GaInN2 [P-3m1] | MACE-MPA-0+D3(BJ) (machine-learned potential) | formation energy from the elements: -0.1 eV per atom
BaSrSnO4 [Cmc21] | GAM | average volume per atom: 16 A^3/atom
NpCuPO [P4/nmm, no. 129], +0.8% axial strain in the [001] direction | PBEsol | unit-cell edge length a: 3.709 Å | c: 8.122 Å | volumetric mass density: 10.33 g/cm3 | mean nearest-neighbour distance: 2.306 Å | minimum first-shell distance around O: 2.269 Å | longest O–neighbour distance in the first coordination sphere: 2.269 Å [expt.: unstrained NpCuPO (P4/nmm): a = 3.773, c = 8.189 Å (100 K, diffraction)]
scandium(III) telluride [R-3c, no. 167] | MACE-MPA-0 (machine-learned potential) | G_VRH: 21.08 GPa | Young's modulus (Voigt–Reuss–Hill average): 54.73 GPa | C11: 67.40 GPa | C12: 28.26 GPa | C13: 35.14 GPa | C33: 76.72 GPa
YPtAlGe [Cmcm, no. 63] | SevenNet-l3i5 (machine-learned potential) (remark: doubtful: it relaxed to a cell whose proportions differ from the given one's by over 8%) | formation energy from the elements: -1.1 eV per atom
Ru3Co2Al5 [R-3m, no. 166], at 3 gigapascals | r2SCAN | reflectance R at λ = 589 nm: 40.89 % | optical constant n at 589 nm: 2.914 | k at 589 nm: 2.097 | optical constant n at 193 nm: 2.493 | k at 193 nm: 1.428
Lu2GeSe [R-3m, no. 166], lattice fixed to that of Lu2SiSe | HSE06 | mean density of states in a window of roughly ±0.2 eV centred on EF: 0.117 states/eV per atom | G_VRH: 51.20 GPa | Young's modulus (Voigt–Reuss–Hill average): 124.7 GPa | C11: 137.0 GPa | C12: 39.46 GPa | C13: 44.61 GPa
PbHgS2 [P3m1] | r2SCAN | volumetric mass density: 6.413 g/cm3 | mean nearest-neighbour distance: 2.636 Å | unit-cell edge length a: 4.213 Å | c: 7.950 Å | average nearest-neighbor distance at the 4-coordinate Hg site: 2.578 Å
SnGe2Si5 [Pmm2, no. 25] | HSE06 (remark: doubtful: it includes the strain energy of another functional's geometry) | formation energy from the elements: 0.1 eV per atom
Pd3Au2Ga2 [C2/m, no. 12], -3% axial strain in the [001] direction | AM05 (remark: doubtful: the cells may differ in a second way, such as a distortion that only some of them made, so their differences needn't come from the stated change) | mean density of states in a window of roughly ±0.2 eV centred on EF: 0.350 states/eV per atom
Ca2Ir4InGe3 [P-4m2, no. 115], -2.4% axial strain in the [001] direction | MACE-MPA-0 (machine-learned potential) | average volume per atom: 19 A^3/atom
AuGaS2 [P42/m] | r2SCAN | G_VRH: 5.87 GPa | Young's modulus (Voigt–Reuss–Hill average): 14.47 GPa | C11: 13.07 GPa | C12: -2.41 GPa | C13: 7.25 GPa
CrMn2Fe [Fm-3m, no. 225] | PBEsol (remark: doubtful) | average volume per atom: 11 A^3/atom
Pd4Co4Si3Ge [I4mm, no. 107] | PBEsol (remark: without LO-TO splitting) | highest Γ-point phonon frequency: 432 1/cm
Ba3Sn5 [Cmcm, no. 63] | PBEsol+D3 | computed energy gap: 0.0 eV
Cd3SbBr3 [Pm-3m, no. 221], -3.6% equibiaxial strain in (111) | r2SCAN | mean density of states in a window of roughly ±0.2 eV centred on EF: 0.119 states/eV per atom | energy relative to the unstrained structure: 16.70 meV atom⁻¹ | average in-plane normal stress (+ tensile, − compressive): -2.563 GPa
In7P2AsSb4 [R3m] | PET-OMAD-S (machine-learned potential) (remark: without LO-TO splitting) | highest Γ-point phonon frequency: 297 1/cm
Cu2NiMoO6 [R3] | PBEsol (remark: doubtful) | spin polarization around the Fermi energy: -5.03 % | largest atomic spin magnetic moment: 1.419 μ_B
Nb3Cr5C4 [P4mm, no. 99], FM ordering | optPBE-vdW | magnetic moment: 0.2 Bohr magnetons per atom
GaS2 [P-1, no. 2] | rev-vdW-DF2 | computed lowest direct band-gap energy E_dir: 1.040 eV
C12H16Cl4N2O6Pt [P-1], at 4 GPa | rVV10 | average volume per atom: 9 A^3/atom [expt.: C12H16Cl4N2O6Pt (P-1) at ambient pressure: volume 11.36 Å³/atom (173 K, diffraction)]
bismuth tantalate [Cmcm, no. 63] | r2SCAN | optical transition energy (median): 7.646 eV
Mn4CoRh7Al4 [P-43m, no. 215] | r2SCAN | mean density of states in a window of roughly ±0.4 eV centred on EF: 0.555 states/eV per atom | spin polarization around the Fermi energy: 50.20 % | largest atomic spin magnetic moment: 3.631 μ_B
cesium hexafluoromanganate(IV) [P-3m1, no. 164], -1% equibiaxial strain in (0001) | PBEsol | largest atomic spin magnetic moment: 2.694 μ_B | MCA energy (positive for easy-axis anisotropy): 0.008 meV atom⁻¹ | K_MCA (> 0 for an easy axis): 0.072 MJ/m³ | μ_orb of the most magnetic element: -0.024 μ_B | energy relative to the unstrained structure: 0.914 meV atom⁻¹ | average in-plane normal stress (+ tensile, − compressive): -0.570 GPa
Pt2TaTe6 [C2/m, no. 12] | LDA (VWN) | computed energy gap: 0.0 eV
NaBrF2 [R-3m, no. 166], -2.4% equibiaxial strain in (0001) | DD-RSH-CAM | computed lowest direct band-gap energy E_dir: 5.812 eV | optical transition energy (median): 14.54 eV
sulfur [P3221, no. 154], +1.5% equibiaxial strain in (11-20) | HSE06+D3 | unit-cell edge length a: 8.104 Å | c: 4.391 Å | volumetric mass density: 1.940 g/cm3 | mean nearest-neighbour distance: 2.048 Å | minimum first-shell distance around S: 2.046 Å | longest S–neighbour distance in the first coordination sphere: 2.051 Å [expt.: unstrained S (S8 molecular solid, Fddd): density 2.07 g/cm³ (298 K)]
Ag2O [P42/mnm] | r2SCAN | average volume per atom: 16 A^3/atom [expt.: Ag2O (Pn-3m): volume 17.98 Å³/atom (diffraction)]
BaZnCu2P2 [P-3m1, no. 164] | OFR2 | mean density of states in a window of roughly ±0.2 eV centred on EF: 0.093 states/eV per atom
MnBAsO [Pmc21], at 12 GPa | HSE06 | computed energy gap: 0.0 eV
NaBaAgSnS4 [I-4] | r2SCAN | bulk elastic modulus: 40 GPa
C6Cl4O2 [P21/c] | HSE06+D3 | computed lowest direct band-gap energy E_dir: 2.628 eV